DFT results

Crystal & Space group & System & Method & Result & observed \\
\hline
B-tantalum pentoxide & - & - & r²SCAN & cell parameter a 12.82 Å; unit-cell parameter b 4.867 Å; c-axis lattice parameter 5.534 Å; crystal density 8.753 g/cm³; mean nearest-neighbor separation 1.890 Å; conventional-cell β 103.8 ° & a = 12.785, b = 4.854, c = 5.528 Å (X-ray powder diffraction, on the paper's own axes); Ta2O5 (β (orthorhombic)): density 8.18 g/cm³ (296 K) \\
HfSn3Zr4N2 & Fmmm & - & r²SCAN & cell parameter a 8.675 Å; unit-cell parameter b 8.894 Å; c-axis lattice parameter 10.09 Å; crystal density 7.911 g/cm³; mean nearest-neighbor separation 2.424 Å & - \\
TaCu₂Al & Cmmm, No. 65 & - & r²SCAN & cell parameter a 4.046 Å; unit-cell parameter b 4.055 Å; c-axis lattice parameter 6.701 Å; crystal density 10.12 g/cm³; mean nearest-neighbor separation 2.574 Å; Ta–neighbour distance averaged over the 12 closest atoms 2.785 Å & - \\
ScHfTaO₆ & P4₂nm, No. 102 & - & r²SCAN & cell parameter a 4.789 Å; c-axis lattice parameter 9.481 Å; crystal density 7.643 g/cm³; mean nearest-neighbor separation 2.013 Å; minimum distance from Sc to its nearest neighbors 2.098 Å; longest Sc bond length in the first coordination shell 2.124 Å & - \\
silver indium telluride & C2, No. 5 & - & r²SCAN & cell parameter a 6.430 Å; unit-cell parameter b 6.425 Å; c-axis lattice parameter 6.595 Å; crystal density 5.826 g/cm³; mean nearest-neighbor separation 2.796 Å; In–neighbour distance averaged over the 4 closest atoms 2.831 Å & AgInTe2 (chalcopyrite, I-42d): density 6.12 g/cm³ (X-ray) \\
KLi₂P & R3̄m, No. 166 & - & PBEsol & cell parameter a 4.281 Å; c-axis lattice parameter 16.32 Å; crystal density 1.614 g/cm³; mean nearest-neighbor separation 2.639 Å & - \\
Ti₂VSi₃ & Amm2, No. 38 & -1.6% biaxial strain in the (100) plane & r²SCAN & cell parameter a 3.618 Å; unit-cell parameter b 3.684 Å; c-axis lattice parameter 12.26 Å; crystal density 4.691 g/cm³; mean nearest-neighbor separation 2.585 Å; minimum distance from Ti to its nearest neighbors 2.582 Å & - \\
orthorhombic OsB2 & Pmmn & at 1.5 GPa & r²SCAN & cell parameter a 2.871 Å; unit-cell parameter b 4.678 Å; c-axis lattice parameter 4.069 Å; crystal density 12.88 g/cm³; mean nearest-neighbor separation 1.934 Å; minimum distance from B to its nearest neighbors 1.819 Å & OsB2 (orthorhombic OsB2 type, Pmmn): a = 4.673, b = 2.87, c = 4.079 Å (single crystal, 100 K, Pmmn setting, single-crystal XRD, on the paper's own axes); OsB2 (orthorhombic, Pmmn) at ambient pressure: density 12.83 g/cm³ (theoretical density from lattice) \\
In₄Se₃S & R3m, No. 160 & at 1 GPa & r²SCAN+D3(BJ) & cell parameter a 3.958 Å; c-axis lattice parameter 49.12 Å; crystal density 5.444 g/cm³; mean nearest-neighbor separation 2.602 Å; minimum distance from S to its nearest neighbors 2.539 Å; longest S bond length in the first coordination shell 2.539 Å & - \\
Pt4Au & C2/m & - & PBEsol & cell parameter a 4.806 Å; unit-cell parameter b 2.780 Å; c-axis lattice parameter 11.63 Å; crystal density 21.08 g/cm³; mean nearest-neighbor separation 2.773 Å; Au–neighbour distance averaged over the 12 closest atoms 2.816 Å & - \\
SrCaBi₄O₈ & Cm, No. 8 & +2.4% biaxial strain in the (100) plane & r²SCAN+D3(BJ) & cell parameter a 18.96 Å; unit-cell parameter b 4.387 Å; c-axis lattice parameter 6.104 Å; crystal density 7.176 g/cm³; mean nearest-neighbor separation 2.107 Å; minimum distance from O to its nearest neighbors 2.004 Å & - \\
PdNi₂AgSn₂ & Cmmm, No. 65 & - & r²SCAN & cell parameter a 5.476 Å; unit-cell parameter b 9.287 Å; c-axis lattice parameter 4.207 Å; crystal density 8.835 g/cm³; mean nearest-neighbor separation 2.625 Å; Ag–neighbour distance averaged over the 6 closest atoms 2.709 Å & - \\